Formula & Space group & Functional & Energy of formation [eV per atom] & experimental value \\
\hline
ilmenite-type lithium niobate & R$\bar{3}$, rhombohedral & DFT-r2SCAN & -2.77 & LiNbO3 (R3c): formation enthalpy = -1338 kJ/mol \\
HfTiCCl$_2$ & P2$_1$/m, monoclinic & DFT-PBEsol & -1.52 & - \\
CaMg2Cd2 & P4/mbm & DFT-PBE & -0.14 & - \\
Ra2Ca2Hg & Immm & r2SCAN+rVV10 & -0.17 & - \\
CuGaGe$_2$P$_4$ & P$\bar{4}$2m, tetragonal & DFT-r2SCAN & -0.23 & - \\
La3GaCl3 & Pm-3m & r2SCAN+rVV10 & -1.91 & - \\
TaNbS$_6$ & Pm, monoclinic & DFT-r2SCAN & -0.89 & - \\
SrMnSbF & P4/nmm, tetragonal & DFT-r2SCAN & -2.06 & - \\
BiHg2BeF7 & P-1 & DFT-HSE06 & -2.27 & - \\
CuAl2-type Ta$_2$Ni & - & DFT-r2SCAN & -0.25 & - \\
Rb$_2$CeBr$_6$ & Fm$\bar{3}$m, cubic & r2SCAN+rVV10 & -1.92 & - \\
RbLuSn$_2$O$_6$ & C2/m, monoclinic & r2SCAN+rVV10 & -2.40 & - \\
KTi3Bi5 & P6/mmm & r2SCAN+rVV10 & -0.34 & - \\
MnCrS$_2$ & Pmmn, orthorhombic & DFT-r2SCAN & -0.95 & - \\
NaPdTl2 & Fm-3m & DFT-r2SCAN & -0.17 & - \\
KMn$_2$SbSe & C2/m, monoclinic & r2SCAN+rVV10 & -0.75 & - \\
Na$_2$Ra & P6$_3$/mmc, hexagonal & DFT-r2SCAN & -0.02 & - \\
V2Pd & P4/nmm & DFT-r2SCAN & -0.20 & - \\
IrBe2Zn & Fm-3m & DFT-r2SCAN & -0.33 & - \\
SrPtGe & I41md & DFT-r2SCAN & -0.95 & - \\
LiICl$_2$ & R$\bar{3}$m, rhombohedral & r2SCAN+rVV10 & -1.11 & - \\
BiTeI & Pnma & r2SCAN+rVV10 & -0.38 & BiTeI (P3m1): formation enthalpy = -82.58 kJ/mol (298 K, EMF data of Aliev and Babanly 2008) \\
MgZrTa2O8 & C2/c & DFT-PBEsol & -3.07 & - \\
LiHgZn & Pnma, orthorhombic & DFT-r2SCAN & -0.20 & - \\